First-principles data

crystal; space group; case; method; remark; result; expt.
CuIn3Sb2S2; P-4m2; -; PBEsol; -; formation enthalpy -0.20 eV atom⁻¹; -
AsTeCl; -; atomically thin sheet; PBEsol; doubtful; ionization energy 5.39 eV; -
Al4NiCoRh2; #99; -; HSE06; -; formation enthalpy -1.01 eV atom⁻¹; -
InFeGd3; #221; -; r2SCAN; doubtful; formation enthalpy 0.01 eV atom⁻¹; -
Pb3O4; Pbam; +0.5% uniaxial strain along [100]; optB88-vdW; -; average volume per atom 17.7 Å³ per atom; unstrained Pb3O4 (P42/mbc): volume = 18.20 Å³/atom (293 K, diffraction)
HfZnCu2S4; #31; -; PET-OMat-S+D3(BJ) (machine-learned potential); -; formation enthalpy -0.83 eV atom⁻¹; -
ordered Mg0.5Zn0.5O; #59; -; LDA; doubtful: it includes the strain energy of another functional's geometry; formation enthalpy -2.32 eV atom⁻¹; -
Re5Al; Cmmm; -; WC; -; DOS within ~0.2 eV of EF 0.960 states/eV per atom; -
Lu2CaO4; #227; -; PBEsol; -; lowest zone-centre optic mode frequency (negative when imaginary) 71.07 1/cm; -
W2TiTa3C3; #156; -; r2SCAN; doubtful: the cell is unstable against strain in DFT; "G_Hill 116.8 GPa; Young's modulus E in the Hill approximation 306.3 GPa; elastic tensor component C11 506.5 GPa; elastic tensor component C12 148.2 GPa; elastic tensor component C13 153.4 GPa; elastic tensor component C33 512.6 GPa"; -
Pt3Ti2S3Se7; #156; -; vdW-DF-cx; -; DOS within ~0.4 eV of EF 0.273 states/eV per atom; -
Pt12Cr; #204; -; r2SCAN; "not the ground state; doubtful"; formation enthalpy -0.01 eV atom⁻¹; -
Ag3FeF7; #65; +5.4% shear, axes [100] and [001]; WC; -; calculated bandgap 0.00 eV; -
GeC; #194; -1.2% strain applied along the [0001] axis; r²SCAN+rVV10; -; lowest zone-centre optic mode frequency (negative when imaginary) 49.84 1/cm; -
WPd2Pt; I4/mmm; +1.5% biaxial strain in the (001) plane; r2SCAN; -; average volume per atom 15.2 Å³ per atom; -
ordered TiIn0.8Al0.2; #123; -; MACE-MPA-0 (machine-learned potential); -; bulk modulus B 100 GPa; -
CuHg7; #65; -; HISS; -; average volume per atom 22.4 Å³ per atom; -
downeyite (SeO2); -; -; M11; -; calculated bandgap 10.49 eV; -
ordered In0.5Al0.5Sb; #186; lattice parameters set to GaAlSb2 values; r²SCAN+D3(BJ); -; DOS within ~0.2 eV of EF 0.283 states/eV per atom; -
In4Ni; #139; -; MS0; doubtful: it includes the strain energy of another functional's geometry; formation enthalpy 0.01 eV atom⁻¹; -
PdZrSi; #189; -; MS0; -; formation enthalpy -0.97 eV atom⁻¹; -
AlZnMg2; #1; -; MACE-MPA-0 (machine-learned potential); -; bulk modulus B 50 GPa; -
Mg6Te5Se; #12; -; vdW-DF2; doubtful; effective mass of electrons 0.21 m0; -
Fe2Te3; #148; -; MACE-MPA-0 (machine-learned potential); -; lowest zone-centre optic mode frequency (negative when imaginary) 65.23 1/cm; -